Computed values

| compound | space group | system | method | remark | result | lab value |
|---|---|---|---|---|---|---|
| MgTe | Pmmn | (010) surface, 21.0 Å film | LAK | - | calculated band gap 3.11 eV | bulk MgTe (F-43m): band gap = 3.5 eV (quoted in the Experimental column of Table 1) |
| Mo₂TaB₂ (100) | P4/mbm | slab thickness = 12.1 Å | DFT-r2SCAN | - | mean distance to the nearest neighbour 2.155 Å; distance between the film's outermost nuclei 10.79 Å; shortest distance between two atoms 1.787 Å | - |
| Al₃Ga₃SbP₂As₃ | Cm | - | GFN1-xTB (tight binding) | - | bulk modulus 60 GPa | - |
| Cd₇MgSe₆Te₂ | C2 | - | DFT-PBEsol | - | calculated widest gap near the Fermi level 0.605 eV; calculated gap between filled and empty levels 0.605 eV | - |
| Sn₂SiGeTe₆ | P31m | - | r2SCAN+rVV10 | - | density 5.775 g/cm³; mean distance to the nearest neighbour 2.619 Å; lattice constant a 7.138 Å; lattice constant c 7.192 Å; mean distance from Si to its 4 nearest neighbours 2.477 Å; mean distance from Ge to its 4 nearest neighbours 2.536 Å | - |
| Zn₂CdMg₂Se₅ | I4̄m2 | V_Mg× defect, 30-atom supercell, referenced to the pure elements | DFT-r2SCAN | - | defect formation energy 5.49 eV | - |
| Zn₂NiSr₂P₃ | P6₃/mmc | Ba_Sr defect, site fraction 1/12 | r2SCAN+rVV10 | - | density of states within about 0.4 eV of the Fermi level 0.313 states/eV per atom; largest spin moment on one atom 0.242 μB | - |
| Pt₂SnHfSe₈ | P2/m | substitutional vanadium on the Hf site, site fraction 1/4 | r2SCAN+D3(BJ) | doubtful: the moment doesn't fit the electron count, so bands are partly filled on this k-mesh | net spin moment of the cell 1.262 μB; largest spin moment on one atom 1.815 μB | - |
| wurtzite MgSe | P63mc | S substituting for Se, 1 in 18 | DFT-r2SCAN | - | substitution energy -0.33 eV | - |
| GaZr₃O (100) | Cmcm | slab thickness = 6.9 Å | HISS | doubtful: it includes the strain energy of another functional's geometry | surface energy 2.06 J/m2 | - |
| ScSr₂O₃Cl (100) | P4/nmm | slab thickness = 4.1 Å | DFT-PBEsol | - | surface energy 0.69 J/m2 | - |
| Bi₄As₂S₃ | P3̄m1 | Br_S defect (3-fold site), site fraction 1/12 | r2SCAN+D3(BJ) | - | calculated widest gap near the Fermi level 0.772 eV; calculated gap between filled and empty levels 0.000 eV | - |
| Al₂GaIn₅As₈ | Pm | V_In× defect (site 5 of 5), 32-atom supercell, referenced to the pure elements | DFT (LDA) | doubtful: it includes the strain energy of another functional's geometry | defect formation energy 3.33 eV | - |
| Sr2Pt2GaAl | C2/c | - | DFT-HSE06 | - | density of states within about 0.4 eV of the Fermi level 0.477 states/eV per atom | - |
| PtIrGe₂ | P2₁/m | V_Ge× defect (6-fold site), calculated in a cell of 32 atoms | GAM | - | density of states within about 0.4 eV of the Fermi level 0.325 states/eV per atom | - |
| MgLi₂I₄ | Cmmm | Se_I defect (5-fold site), site fraction 1/16 | DFT-HSE06 | - | calculated widest gap near the Fermi level 2.803 eV; calculated gap between filled and empty levels 1.389 eV; net spin moment of the cell 1 μB; largest spin moment on one atom 0.599 μB | - |
| Hf2ZrC3 | I4/mmm | (110) surface, 9.3 Å film | optB88-vdW | - | density of states within about 0.2 eV of the Fermi level 0.158 states/eV per atom | - |
| ReTl₂Cl₂Br₄ | C2/m | - | SevenNet-0 (machine-learned potential) | not the ground state; doubtful: it relaxed to a cell whose proportions differ from the given one's by over 8% | energy of formation -0.78 eV/atom | - |
| Ca2SnO4 | Pbam | (100) surface, 8.6 Å film | HSE12s | - | calculated band gap 3.14 eV | bulk Ca2SnO4 (Pbam): band gap = 5.05 eV |
| PtPd₃Si₈ | C2/m | - | DFT-PBEsol | - | energy of mixing from PtSi2 and PdSi2 in the Pnnm structure 0.016 meV/atom | - |
| RuWB₄ | P6̄m2 | - | DFT-PBEsol | - | density of states within about 0.4 eV of the Fermi level 0.303 states/eV per atom | - |
| CsClF₂ (100) | C2/m | slab thickness = 12.5 Å | TASK | - | ionization energy 7.24 eV | - |
| Cu4Zn2Sn2CSe7 | Cm | middle pair | r2SCAN+D3(BJ) | - | interaction energy of the pair (negative for attraction) 0.127 eV | - |
| Sn₂ZnY (100) | P4/nmm | slab thickness = 8.6 Å | DFT-r2SCAN | - | calculated band gap 0.00 eV | - |